{"formula": "CuHg(SeO3)2", "sg": "P21/c", "xc": "optB88-vdW", "a-axis lattice constant [Å]": 7.681, "lattice parameter b [Å]": 10.467, "lattice parameter c [Å]": 7.441, "β angle [degrees]": 94.22}
{"formula": "orthorhombic lanthanum iron oxide", "xc": "PBE+U", "a-axis lattice constant [Å]": 5.666, "lattice parameter b [Å]": 7.927, "lattice parameter c [Å]": 5.582, "experiment": "a = 3.92 Å (perovskite, on the paper's own axes)"}
{"formula": "Pb2NbO2(SeO3)2Cl", "sg": "P21", "xc": "vdW-DF3-opt2", "a-axis lattice constant [Å]": 8.479, "lattice parameter b [Å]": 5.432, "lattice parameter c [Å]": 10.717, "β angle [degrees]": 111.38}
{"formula": "α-strontium metasilicate", "xc": "BEEF-vdW", "a-axis lattice constant [Å]": 12.511, "lattice parameter b [Å]": 7.250, "lattice parameter c [Å]": 11.037, "β angle [degrees]": 111.59, "experiment": "a = 12.305, b = 7.129, c = 10.861 Å (single crystal, single-crystal diffraction, on the paper's own axes)"}
{"formula": "CsTmCdTe3", "sg": "Cmcm, orthorhombic", "xc": "optB88-vdW", "a-axis lattice constant [Å]": 4.479, "lattice parameter b [Å]": 16.765, "lattice parameter c [Å]": 11.753, "experiment": "a = 4.457, b = 16.824, c = 11.696 Å (293 K, diffraction, on the paper's own axes)"}
{"formula": "triniobium octabromide", "sg": "R-3m, rhombohedral", "xc": "revPBE+D3", "a-axis lattice constant [Å]": 7.030, "lattice parameter c [Å]": 37.907, "experiment": "a = 7.08, c = 38.975 Å (β)"}
{"formula": "Na", "sg": "Im-3m", "xc": "vdW-DF3-opt2", "a-axis lattice constant [Å]": 4.151, "experiment": "a = 4.291 Å (bcc)"}
{"formula": "BaNd2ZnO5", "sg": "I4/mcm, tetragonal", "xc": "r2SCAN+D4", "a-axis lattice constant [Å]": 6.755, "lattice parameter c [Å]": 11.532, "experiment": "a = 6.775, c = 11.548 Å (diffraction)"}
{"formula": "SrAuSi3", "sg": "I4mm, tetragonal", "xc": "optB86b-vdW", "a-axis lattice constant [Å]": 4.444, "lattice parameter c [Å]": 9.848, "experiment": "a = 4.409, c = 9.947 Å"}
{"formula": "orthorhombic Ag2SO4", "sg": "Fddd", "xc": "PBEsol", "a-axis lattice constant [Å]": 5.468, "lattice parameter b [Å]": 11.368, "lattice parameter c [Å]": 12.218, "experiment": "a = 5.82 Å (oF56, on the paper's own axes)"}
{"formula": "B2 YRh", "sg": "Pm-3m, cubic", "xc": "BEEF-vdW", "a-axis lattice constant [Å]": 3.448, "experiment": "a = 3.41 Å (CsCl type, 298 K)"}
{"formula": "Na2ZnGe2S6", "sg": "Cc", "xc": "r²SCAN", "a-axis lattice constant [Å]": 7.303, "lattice parameter b [Å]": 12.384, "lattice parameter c [Å]": 11.545, "β angle [degrees]": 100.66}
{"formula": "zinc-blende CdSe", "sg": "F-43m", "xc": "optB86b-vdW", "a-axis lattice constant [Å]": 6.136, "experiment": "a = 6.05 Å (β (cubic))"}
{"formula": "diiridium trisulfide", "sg": "Pbcn, orthorhombic", "xc": "RPBE", "a-axis lattice constant [Å]": 8.582, "lattice parameter b [Å]": 6.092, "lattice parameter c [Å]": 6.227}
{"formula": "perovskite potassium trifluorocuprate(II)", "sg": "I4/mcm, tetragonal", "xc": "revPBE", "a-axis lattice constant [Å]": 6.234, "lattice parameter c [Å]": 7.980, "experiment": "a = 5.855, c = 7.846 Å (tetragonal perovskite, 295 K)"}
{"formula": "CeVO4", "sg": "I41/amd", "xc": "revTPSS", "a-axis lattice constant [Å]": 7.363, "lattice parameter c [Å]": 6.443, "experiment": "a = 7.399, c = 6.496 Å (300 K, powder XRD)"}
{"formula": "δ-dinickel silicide", "xc": "RPBE", "a-axis lattice constant [Å]": 5.071, "lattice parameter b [Å]": 3.757, "lattice parameter c [Å]": 7.121, "experiment": "a = 7.061, b = 4.992, c = 3.741 Å (orthorhombic Co2Si-type, 300 K, Pbnm setting, powder x-ray diffraction, on the paper's own axes)"}
{"formula": "magnetite (ferrosoferric oxide)", "sg": "Fd-3m, cubic", "xc": "PBEsol", "a-axis lattice constant [Å]": 8.258, "experiment": "a = 8.39 Å (spinel, 293 K)"}
{"formula": "chalcopyrite-type zinc germanium diphosphide", "xc": "SCAN", "a-axis lattice constant [Å]": 5.433, "lattice parameter c [Å]": 10.713, "experiment": "a = 5.465, c = 10.771 Å (chalcopyrite)"}
{"formula": "silver gallium ditelluride", "sg": "I-42d, tetragonal", "xc": "HSEsol", "a-axis lattice constant [Å]": 6.290, "lattice parameter c [Å]": 12.016, "experiment": "a = 6.301, c = 11.96 Å (chalcopyrite, 298 K)"}
{"formula": "dinickel boride", "sg": "I4/mcm, tetragonal", "xc": "r2SCAN0", "a-axis lattice constant [Å]": 4.864, "lattice parameter c [Å]": 4.221, "experiment": "a = 4.991, c = 4.247 Å (C16)"}
{"formula": "portlandite hydrated lime", "xc": "vdW-DF-cx", "a-axis lattice constant [Å]": 3.574, "lattice parameter c [Å]": 4.798, "experiment": "a = 3.593, c = 4.909 Å (portlandite (CdI2 type), 299 K, X-ray diffraction)"}
{"formula": "tetragonal zircon bismuth orthovanadate", "xc": "BLYP", "a-axis lattice constant [Å]": 7.471, "lattice parameter c [Å]": 6.545, "experiment": "a = 7.3, c = 6.457 Å (zircon)"}
{"formula": "beryllium diiodide", "sg": "I4_1/acd, tetragonal", "xc": "r2SCAN+D4", "a-axis lattice constant [Å]": 12.379, "lattice parameter c [Å]": 21.269, "experiment": "a = 12.19, c = 21.325 Å (diffraction)"}
{"formula": "lanthanum zirconium oxide", "sg": "Fd-3m, cubic", "xc": "revTPSS", "a-axis lattice constant [Å]": 10.812, "experiment": "a = 10.795 Å (powder XRD at ambient conditions)"}
{"formula": "ytterbium dialuminide", "sg": "Fd-3m, cubic", "xc": "optB86b-vdW", "a-axis lattice constant [Å]": 7.821, "experiment": "a = 7.877 Å (Cu2Mg type)"}
{"formula": "cubic Laves phase NbCr2", "xc": "r2SCAN+rVV10", "a-axis lattice constant [Å]": 6.898, "experiment": "a = 6.98 Å (C15)"}
{"formula": "zinc-blende gallium mononitride", "sg": "F-43m, cubic", "xc": "r2SCAN0", "a-axis lattice constant [Å]": 4.471, "experiment": "a = 4.52 Å (3C, 298 K)"}
{"formula": "YNiAl2", "sg": "Cmcm", "xc": "BLYP", "a-axis lattice constant [Å]": 4.081, "lattice parameter b [Å]": 10.493, "lattice parameter c [Å]": 6.928}
{"formula": "orthorhombic vanadium hemicarbide", "xc": "AM05", "a-axis lattice constant [Å]": 4.508, "lattice parameter b [Å]": 5.665, "lattice parameter c [Å]": 4.974, "experiment": "a = 4.567, b = 5.744, c = 5.026 Å (diffraction, on the paper's own axes)"}
{"formula": "Nd3Ni13B2", "sg": "P6/mmm, hexagonal", "xc": "optB88-vdW", "a-axis lattice constant [Å]": 5.029, "lattice parameter c [Å]": 10.934, "experiment": "a = 5.026, c = 10.959 Å (298 K)"}
{"formula": "barium copper sulfide fluoride", "sg": "P4/nmm, tetragonal", "xc": "r2SCAN+D3", "a-axis lattice constant [Å]": 4.067, "lattice parameter c [Å]": 9.026, "experiment": "a = 4.123, c = 9.033 Å"}